hybrid DFT (HSE06) run on Hg2Mg4S3Te3 (P1) finished: V/N = 28.6 Å³ per atom
SevenNet-l3i5 (machine-learned potential) run on CsInO8W2 (P-3m1), (10-10) in-plane biaxial strain of -3% finished: V/N = 21.1 Å³ per atom
BEEF-vdW run on Cu2Ni (Cmcm) finished: V/N = 11.8 Å³ per atom
r²SCAN+rVV10 run on Au2Ti (I4/mmm) finished: V/N = 16.6 Å³ per atom; vs measured: volume 16.74 Å³/atom (diffraction)